First-principles data

hexagonal diamond Si by SCC-DFTB (tight binding) → mean atomic volume 20.4 Å³/atom; vs measured: Si (Fd-3m): volume 20.02 Å³/atom (diffraction)
Ca-Sn compound CaSn (Cmcm, No. 63), on the lattice of BaSn by DFT-LDA → density of states N(E) averaged over approximately E_F ± 0.2 eV 0.509 states/eV per atom, mean carrier speed at the Fermi energy 4.111 10⁵ m/s
Al by DFT (PBEsol) → lattice parameter a 4.013 Å, density ρ 2.772 g cm⁻³, average nearest-neighbor distance ⟨d_NN⟩ 2.838 Å, shortest Al–neighbor distance in the first coordination shell 2.838 Å, maximum distance from Al to its first-shell neighbors 2.838 Å; vs measured: a = 4.05 Å, density 2.7 g/cm³ (cubic, 293 K)
anatase (TiO2) by GFN1-xTB (tight binding) (remark: without LO-TO splitting) → highest optical phonon frequency at Γ 535 cm⁻¹; vs measured: highest zone-centre phonon 639 cm⁻¹ (anatase, powder, Raman)
rock-salt MgSe (Fm-3m), +5.4% shear strain between [110] and [001] by DFT (PBEsol) → compression modulus 65 GPa; vs measured: MgSe (Fm-3m): bulk modulus 62.8 GPa (powder, energy-dispersive X-ray diffraction under pressure)
B4AsN3 (P-43m, No. 215) by mBJ → calculated band-gap energy 1.38 eV
Pt-Ag compound PtAg3 (Pmmm, No. 47) by PET-MAD-S 1.6 (machine-learned potential) → VRH shear modulus G 31.20 GPa, Hill Young's modulus E_H 85.52 GPa, Hill-averaged Poisson ratio 0.370, longitudinal sound velocity v_l (polycrystalline) 3.436 km s⁻¹, polycrystalline transverse sound velocity 1.558 km s⁻¹, θ_D from the mean sound velocity 204.4 K
BaCO3 (R3m), +4.5% uniaxial strain along [0001] by r2SCAN meta-GGA (remark: doubtful) → hole effective mass (harmonic mean over directions) 2.518 mₑ
SrAlSiH (P3m1, No. 156), -2.25% biaxial strain in the (0001) plane, other dimensions held by DFT (PBE) → calculated band-gap energy 0.79 eV; vs measured: unstrained SrAlSiH (P3m1): band gap 0.63 eV (powder, optical absorption)
Ti2NbCN2 (I4/mmm, No. 139) by optB86b-vdW → ΔH_f -1.49 eV atom⁻¹
rock-salt CaSe (Fm-3m, No. 225), at 1 GPa by PBEsol+D3 → hole effective mass (harmonic mean over directions) 0.363 mₑ
Hf2N2S (P-3m1, No. 164), at 9 GPa by GLLB-SC → calculated lowest direct bandgap 3.085 eV